{"compound": "wurtzite MgO", "system": "uniaxial strain ∥ [1-100]: -0.8%", "method": "MACE-MPA-0+D3(BJ) (machine-learned potential)", "remark": "without LO-TO splitting", "maximum zone-center phonon frequency (no LO-TO splitting) [cm⁻¹]": 532, "lab value": "unstrained MgO (rocksalt, Fm-3m): highest zone-centre phonon = 396.5 cm⁻¹ (single crystal, 295 K, infrared reflectance)"}
{"compound": "NbTiGeSi₃", "space_group": "No. 5", "method": "SevenNet-0 (machine-learned potential)", "remark": "without LO-TO splitting", "maximum zone-center phonon frequency (no LO-TO splitting) [cm⁻¹]": 308}
{"compound": "V₃NbO₈", "space_group": "No. 10", "method": "PET-OMat-S (machine-learned potential)", "remark": "without LO-TO splitting", "maximum zone-center phonon frequency (no LO-TO splitting) [cm⁻¹]": 839}
{"compound": "Sn₃ZnO₄", "space_group": "No. 107", "system": "uniaxial strain ∥ [001]: +2%", "method": "PBE+D3(BJ)", "remark": "without LO-TO splitting", "maximum zone-center phonon frequency (no LO-TO splitting) [cm⁻¹]": 554}
{"compound": "Nb₂ZnLi₂O₇", "space_group": "No. 139", "method": "MACE-MPA-0 (machine-learned potential)", "remark": "without LO-TO splitting", "maximum zone-center phonon frequency (no LO-TO splitting) [cm⁻¹]": 767}
{"compound": "WN", "space_group": "No. 194", "method": "MACE-MPA-0 (machine-learned potential)", "remark": "without LO-TO splitting", "maximum zone-center phonon frequency (no LO-TO splitting) [cm⁻¹]": 597}
{"compound": "hcp Ir", "system": "(0001)-plane biaxial strain: -2%", "method": "GFN1-xTB (tight binding)", "remark": "without LO-TO splitting", "maximum zone-center phonon frequency (no LO-TO splitting) [cm⁻¹]": 102}
{"compound": "Al₃P₂As", "space_group": "No. 44", "system": "uniaxial strain ∥ [001]: +2%", "method": "PBEsol", "remark": "without LO-TO splitting", "maximum zone-center phonon frequency (no LO-TO splitting) [cm⁻¹]": 427}
{"compound": "Ga6P5As", "space_group": "P3m1", "system": "+2.25% shear strain between [0001] and [1-100]", "method": "PBEsol", "remark": "without LO-TO splitting", "maximum zone-center phonon frequency (no LO-TO splitting) [cm⁻¹]": 380}
{"compound": "Sn₂YCsO₆", "space_group": "No. 121", "method": "SevenNet-l3i5 (machine-learned potential)", "remark": "without LO-TO splitting", "maximum zone-center phonon frequency (no LO-TO splitting) [cm⁻¹]": 626}
{"compound": "GeSi₂", "space_group": "No. 164", "system": "(0001)-plane biaxial strain: -2%", "method": "PBEsol", "remark": "without LO-TO splitting", "maximum zone-center phonon frequency (no LO-TO splitting) [cm⁻¹]": 502}
{"compound": "YPtBi", "space_group": "F-43m", "system": "-0.8% uniaxial strain along [001]", "method": "LDA", "remark": "without LO-TO splitting", "maximum zone-center phonon frequency (no LO-TO splitting) [cm⁻¹]": 172}
{"compound": "Ga₂InLuO₆", "space_group": "No. 146", "method": "MACE-MPA-0 (machine-learned potential)", "remark": "without LO-TO splitting", "maximum zone-center phonon frequency (no LO-TO splitting) [cm⁻¹]": 620}
{"compound": "ordered W₀.₅Mo₀.₅Se₂", "system": "two-dimensional crystal, both in-plane lattice constants changed by +2%", "method": "PBEsol", "remark": "without LO-TO splitting", "maximum zone-center phonon frequency (no LO-TO splitting) [cm⁻¹]": 337}
{"compound": "Zn₃CdS₃Se", "space_group": "No. 156", "method": "PBEsol", "remark": "without LO-TO splitting", "maximum zone-center phonon frequency (no LO-TO splitting) [cm⁻¹]": 338}
{"compound": "Ga₃BP₄", "space_group": "No. 160", "method": "MACE-MPA-0+D3(BJ) (machine-learned potential)", "remark": "without LO-TO splitting", "maximum zone-center phonon frequency (no LO-TO splitting) [cm⁻¹]": 572}